First-principles data

crystal, space group, observed, functional, V/N [Å³ per atom]
SnBiSb, "P4/nmm, No. 129", -, r²SCAN+rVV10, 30.3
Bi₂CoMnO₆, "C2/c, No. 15", -, r²SCAN+U, 11.9
CsCuGeSe₃, "Fddd, No. 70", -, HSE06, 36.6
ZrSi, "F4̄3m, No. 216", ZrSi (Cmcm): volume = 17.49 Å³/atom (diffraction), r²SCAN+rVV10, 28.1